Computed values

At the PET-OMat-S (machine-learned potential) level, wurtzite CdTe (P6_3mc, No. 186) shows an elastic modulus C44 of 10.92 GPa, a ν_VRH of 0.325, a longitudinal sound velocity v_l (polycrystalline) of 3.001 km/s, a shear sound speed (polycrystalline) of 1.528 km/s and a Debye temperature from elastic wave velocities of 153.9 K. Measurements on CdTe (zinc blende, F-43m) find a Debye temperature of 163 K (from elastic constants). Measurements on CdTe (zincblende, F-43m) find a Poisson's ratio of 0.41, a longitudinal speed of sound of 3.4 km/s (300 K) and a transverse speed of sound of 1.7 km/s (300 K).
According to PET-OMAD-S (machine-learned potential), Ruddlesden-Popper Sr2HfO4 (I4/mmm) (at 4 GPa) has an elastic modulus C44 of 65.80 GPa.
At the PET-OMat-S (machine-learned potential) level, rhombohedral NbLuC2 (R-3m, No. 166) shows an elastic modulus C44 of 167.8 GPa, a ν_VRH of 0.206, a longitudinal sound velocity v_l (polycrystalline) of 6.568 km/s, a shear sound speed (polycrystalline) of 3.996 km/s and a Debye temperature from elastic wave velocities of 562.9 K.
At the PET-OMat-S (machine-learned potential) level, tetragonal Al7YN8 (P4/mmm, No. 123) shows an elastic modulus C44 of 212.7 GPa.
At the MEAM (force field) level, tetragonal Ni3CoFe4 (I4/mmm, No. 139) shows an elastic modulus C44 of 87.24 GPa.
At the PET-MAD-S 1.6 (machine-learned potential) level, hexagonal Li2Ba2CS (P-6m2, No. 187) shows an elastic modulus C44 of 24.59 GPa, a ν_VRH of 0.265, a longitudinal sound velocity v_l (polycrystalline) of 4.052 km/s, a shear sound speed (polycrystalline) of 2.293 km/s and a Debye temperature from elastic wave velocities of 271.6 K.
At the GFN1-xTB (tight binding) level, Ti4MoN3 (P63/mmc) shows an elastic modulus C44 of 66.31 GPa, a ν_VRH of 0.336, a longitudinal sound velocity v_l (polycrystalline) of 6.900 km/s, a shear sound speed (polycrystalline) of 3.426 km/s and a Debye temperature from elastic wave velocities of 506.6 K.
According to PET-OMat-S (machine-learned potential), rhombohedral ordered Sn0.5Si2.5N4 (R-3m, No. 166) has an elastic modulus C44 of 192.4 GPa, a ν_VRH of 0.180, an empirical Vickers hardness estimate of 30.99 GPa, a longitudinal sound velocity v_l (polycrystalline) of 10.53 km/s, a shear sound speed (polycrystalline) of 6.573 km/s and a Debye temperature from elastic wave velocities of 1026 K.
At the rigid-ion Morse (force field) level, rhombohedral ordered MgSn0.5Ge0.5O3 (R3, No. 146) shows an elastic modulus C44 of 57.75 GPa, a ν_VRH of 0.294, a longitudinal sound velocity v_l (polycrystalline) of 7.188 km/s, a shear sound speed (polycrystalline) of 3.885 km/s and a Debye temperature from elastic wave velocities of 586.5 K.
According to MACE-MPA-0 (machine-learned potential), RuCo2NiSi8 (P4/mmm) has an elastic modulus C44 of 81.22 GPa, a ν_VRH of 0.382, a longitudinal sound velocity v_l (polycrystalline) of 6.807 km/s, a shear sound speed (polycrystalline) of 2.976 km/s and a Debye temperature from elastic wave velocities of 419.5 K.
According to PET-MAD-S 1.6 (machine-learned potential), rhombohedral ordered Mg0.5Zn0.5Se (R-3m, No. 166) has an elastic modulus C44 of 29.45 GPa, a ν_VRH of 0.307, a longitudinal sound velocity v_l (polycrystalline) of 4.666 km/s, a shear sound speed (polycrystalline) of 2.460 km/s and a Debye temperature from elastic wave velocities of 303.0 K.
According to MACE-MPA-0 (machine-learned potential), Ba3TaSn2O9 (P4/mmm) has an elastic modulus C44 of 82.02 GPa.
At the PET-MAD-S 1.6 (machine-learned potential) level, hexagonal WHfN2 (P-6, No. 174) shows an elastic modulus C44 of 182.5 GPa, a ν_VRH of 0.262, a longitudinal sound velocity v_l (polycrystalline) of 5.943 km/s, a shear sound speed (polycrystalline) of 3.374 km/s and a Debye temperature from elastic wave velocities of 494.0 K.
According to GFN1-xTB (tight binding), rhombohedral ordered AlP0.5As0.5 (R3m, No. 160) has an elastic modulus C44 of 29.46 GPa.
At the MACE-MPA-0 (machine-learned potential) level, trigonal Al3P2As (P3m1, No. 156) shows an elastic modulus C44 of 36.33 GPa.
At the SevenNet-0 (machine-learned potential) level, tetragonal PbTiBa2O6 (P4/mmm, No. 123) shows an elastic modulus C44 of 73.46 GPa.
According to PET-MAD-S 1.6 (machine-learned potential), TiVGe2 (R-3m) has an elastic modulus C44 of 110.4 GPa, a ν_VRH of 0.252, a longitudinal sound velocity v_l (polycrystalline) of 5.602 km/s, a shear sound speed (polycrystalline) of 3.226 km/s and a Debye temperature from elastic wave velocities of 421.5 K.
At the PET-OMAD-S (machine-learned potential) level, trigonal Cd5MgS3Se3 (P3m1, No. 156) shows an elastic modulus C44 of 13.37 GPa.
According to PET-MAD-S 1.6 (machine-learned potential), tetragonal InSc5N6 (P4/mmm, No. 123) has an elastic modulus C44 of 154.9 GPa, a ν_VRH of 0.195, a longitudinal sound velocity v_l (polycrystalline) of 8.784 km/s, a shear sound speed (polycrystalline) of 5.408 km/s and a Debye temperature from elastic wave velocities of 787.1 K.
According to EAM (force field), Fe3Pd4Pt (I4/mmm) has an elastic modulus C44 of 90.74 GPa, a ν_VRH of 0.350, a longitudinal sound velocity v_l (polycrystalline) of 4.706 km/s, a shear sound speed (polycrystalline) of 2.262 km/s and a Debye temperature from elastic wave velocities of 317.2 K.
At the PET-MAD-S 1.6 (machine-learned potential) level, Cs2LiInI6 (P4/mmm) shows an elastic modulus C44 of 5.62 GPa.
At the PET-OMat-S+D3(BJ) (machine-learned potential) level, tetragonal ordered GaP0.8As0.2 (I-4, No. 82) shows an elastic modulus C44 of 62.40 GPa, a ν_VRH of 0.243, an empirical Vickers hardness estimate of 7.306 GPa, a longitudinal sound velocity v_l (polycrystalline) of 5.693 km/s, a shear sound speed (polycrystalline) of 3.318 km/s and a Debye temperature from elastic wave velocities of 399.2 K.
At the PET-MAD-S 1.6+D3(BJ) (machine-learned potential) level, HfPI (P3m1) shows an elastic modulus C44 of 11.36 GPa and a ν_VRH of 0.204.
At the r²SCAN level, rock-salt LaS (Fm-3m) shows an elastic modulus C44 of 24.74 GPa, a ν_VRH of 0.282, a longitudinal sound velocity v_l (polycrystalline) of 5.015 km/s, a shear sound speed (polycrystalline) of 2.761 km/s and a Debye temperature from elastic wave velocities of 311.5 K. As measured, it has a Debye temperature of 276 K (calorimetric, low-temperature specific heat).
At the PET-OMat-S (machine-learned potential) level, rhombohedral AuNiMn2As2 (R3m, No. 160) shows an elastic modulus C44 of 20.11 GPa.
At the PET-OMat-S (machine-learned potential) level, hexagonal ZrTa2N3 (P-6, No. 174) shows an elastic modulus C44 of 170.9 GPa.
According to MACE-MPA-0 (machine-learned potential), rhombohedral Ti2FeMnO6 (R3, No. 146) (remark: not the ground state) has an elastic modulus C44 of 20.93 GPa, a ν_VRH of 0.402, a longitudinal sound velocity v_l (polycrystalline) of 6.323 km/s, a shear sound speed (polycrystalline) of 2.565 km/s and a Debye temperature from elastic wave velocities of 386.0 K.
At the SevenNet-0 (machine-learned potential) level, InGa2P3 (I-4m2) shows an elastic modulus C44 of 31.42 GPa, a ν_VRH of 0.318, an empirical Vickers hardness estimate of 4.310 GPa, a longitudinal sound velocity v_l (polycrystalline) of 5.006 km/s, a shear sound speed (polycrystalline) of 2.586 km/s and a Debye temperature from elastic wave velocities of 305.3 K.
According to GGA-PBEsol, bcc Mo has an elastic modulus C44 of 106.4 GPa, a ν_VRH of 0.307, a longitudinal sound velocity v_l (polycrystalline) of 6.606 km/s, a shear sound speed (polycrystalline) of 3.489 km/s and a Debye temperature from elastic wave velocities of 466.6 K. Measurements on it find a C44 of 108.9 GPa (bcc, single crystal, listed beside 0 K calculations), a Poisson's ratio of 0.293 (fiber), a longitudinal speed of sound of 6.29 km/s (293 K), a transverse speed of sound of 3505 m/s (293 K) and a Debye temperature of 460 K (calorimetric, natural isotopic composition).
According to MACE-MPA-0 (machine-learned potential), rhombohedral Sn7S2Se5 (R-3m, No. 166) has an elastic modulus C44 of 33.40 GPa.
According to GGA-PBE, fcc Tc has an elastic modulus C44 of 173.4 GPa, a ν_VRH of 0.298, a longitudinal sound velocity v_l (polycrystalline) of 6.580 km/s, a shear sound speed (polycrystalline) of 3.529 km/s and a Debye temperature from elastic wave velocities of 481.5 K. In experiments on Tc (A3, P63/mmc), the Debye temperature is 411 K. In experiments on Tc (hcp, P63/mmc), the Poisson's ratio is 0.31, the longitudinal speed of sound is 6220 m/s (polycrystal, 298 K) and the transverse speed of sound is 3270 m/s (polycrystal, 298 K).
According to MACE-MPA-0 (machine-learned potential), V2CrO6 (I-42m) has an elastic modulus C44 of 13.56 GPa and a ν_VRH of 0.404.